DFT results

crystal & space group & system & theory & remark & computed VBM–CBM gap [eV] & experiment \\
\hline
body-centered cubic vanadium & - & +2.25% strain along [111], no Poisson relaxation & EV93 & - & 0.00 & unstrained V (Im-3m): band gap 0 eV (a metal, no gap) \\
Zn$_{2}$SbNi$_{3}$O$_{8}$ & R$\bar{3}$m & - & PBEsol & not the ground state & 0.00 & - \\
AuAlTeSe & P4mm & 2 GPa & PBEsol & - & 0.00 & - \\
Hf3Mo2C3N2 & I4/mmm & - & r2SCAN & - & 0.00 & - \\
Zn2Si2PSb2As & P1 & - & HSE12 & - & 1.35 & - \\
Fe2TeO6 & P42/mnm & - & HSEsol & - & 2.24 & - \\
C$_{16}$H$_{24}$Br$_{4}$CuN$_{2}$ & C2 & - & HSE06+D3 & - & 2.30 & - \\
Cd$_{3}$S$_{2}$Se & P6$_{3}$mc & 2 GPa & HSE06 & - & 1.85 & - \\
MgCd$_{2}$Cl$_{6}$ & C2/m & at the lattice parameters of MgZn$_{2}$Cl$_{6}$ & r²SCAN+rVV10 & - & 4.57 & - \\
V2PdAu & P4/mmm & - & HSE06 & - & 0.00 & - \\
Ag2CdSiS3Te & Pm & - & HSE06 & - & 1.46 & - \\
CrRu$_{2}$MoN$_{4}$ & P$\bar{3}$m1 & - & TASK & - & 0.00 & - \\